First-principles data

## AlSb (F-43m)
r2SCAN+rVV10 results
volume: 29.3 A^3/atom
experiment: volume = 28.86 Å³/atom (diffraction)

## orthorhombic In2WB2 (Imm2)
rSCAN results
electronic DOS in a window of about ±0.2 eV centered on the Fermi energy: 0.310 states/eV per atom

## NbLuN2Br2, nanosheet
TPSS results
remark: doubtful
ionization potential: 6.71 eV

## monoclinic Cr2TiMoN4 (P2/m), same cell size and shape as HfTiCr2N4
WC results
total magnetic moment per atom: 0.50 μB per atom

## B1 indium nitride, starting from the Pmmn structure
PBE results
density: 8.198 g/cm3
average nearest-neighbor distance: 2.354 Å
unit-cell parameter a: 4.708 Å
minimum pair distance r_min around In sites: 2.354 Å
experiment: InN (hexagonal, P63mc): density = 6.89 g/cm³

## orthorhombic Ge2ZrTiO6 (Pmm2)
PBE results
reciprocal of the direction-averaged inverse hole effective mass: 0.821 m0

## monoclinic LiSbSe2 (Cm), +1.5% equibiaxial strain in (001)
LDA results
longest Sb–neighbour distance in the first coordination sphere: 3.079 Å
εzz (z normal to the (001) plane): -0.797 %

## tetragonal MnPt2Fe3 (P4/mmm)
PET-OMat-S (machine-learned potential) results
bulk elastic modulus: 229 GPa

## CoNiAs2 (P-3m1), -2.4% uniaxial strain along [11-20], other dimensions held
PET-MAD-S 1.6 (machine-learned potential) results
lowest q = 0 optical phonon frequency ν_opt (minus sign if imaginary): 130.1 cm^-1

## tetragonal Hg2MnS3 (I-4m2), +1% equibiaxial strain in (100)
PET-OMat-S+D3(BJ) (machine-learned potential) results
volume: 24.4 A^3/atom

## tetragonal Ru2CaSrO6 (I-42m)
LDA results
volume: 11.3 A^3/atom

## orthorhombic silica (SiO2) (Pna21)
WC results
polycrystalline shear modulus in the Voigt-Reuss-Hill approximation: 31.90 GPa
Young's modulus (Voigt–Reuss–Hill average): 64.86 GPa
isotropic Poisson ratio (VRH): 0.016
aggregate compressional wave velocity VP: 5.132 km/s
isotropic aggregate VS: 3.599 km/s
experiment: SiO2 (amorphous): Poisson's ratio = 0.17, longitudinal speed of sound = 5.95 km/s (isotropic glass), transverse speed of sound = 3764 m/s, or 3.764 km/s (293 K); SiO2 (amorphous, fused silica): Young's modulus = 72.4 GPa (298 K); SiO2 (amorphous, vitreous): shear modulus = 31 GPa (298 K)

## bronze-phase titanium dioxide
r²SCAN results
theoretical bandgap energy: 3.20 eV
experiment: band gap = 3.0 eV (TiO2 (B), n-type)

## trigonal PtCoFe (P3m1)
LDA results
electronic DOS in a window of about ±0.2 eV centered on the Fermi energy: 1.227 states/eV per atom
Fermi-surface average of vF: 2.659 10⁵ m/s
spin polarisation of the electronic states near the Fermi level: -63.50 %
largest single-site spin moment (m_max): 2.643 μ_B

## tetragonal HgCdSe2 (P-4m2), +0.5% equibiaxial strain in (001)
WC results
energy relative to the unstrained structure: 0.119 meV per atom
half-trace of the in-plane stress tensor (compression negative): 0.151 GPa

## Ca3AsPO8 (R3m), +1% uniaxial strain along [11-20]
PBEsol results
effective mass of electrons: 0.51 m0

## NaH (Fm-3m), +1.2% uniaxial strain along [001]
PBE+D3(BJ) results
remark: without LO-TO splitting
highest Γ-point phonon frequency: 574 cm^-1
experiment: unstrained NaH (Fm-3m): highest zone-centre phonon = 500.3 cm⁻¹ (powder, zone-centre TO phonon)

## CsScBr3 (P63/mmc), on the lattice of CsTiBr3
PBE results
electronic DOS in a window of about ±0.2 eV centered on the Fermi energy: 0.390 states/eV per atom

## trigonal MoSnS2Se2 (P3m1), -0.75% equibiaxial strain in (0001)
r2SCAN+rVV10 results
εzz (z normal to the (0001) plane): 0.458 %

## cubic ZnPdBe4 (F-43m)
PW91 results
electronic DOS in a window of about ±0.2 eV centered on the Fermi energy: 0.171 states/eV per atom

## tetragonal V2FeK2O7 (P-421m)
PBE+U results
ΔEf: -2.31 eV/atom

## Al2SeS, nanosheet
revPBE results
theoretical bandgap energy: 2.08 eV

## NbSnSe4, sheet
PBE results
electronic DOS in a window of about ±0.2 eV centered on the Fermi energy: 0.450 states/eV per atom

## rhombohedral Cd2SeTe (R3m)
PBEsol results
volume: 31.2 A^3/atom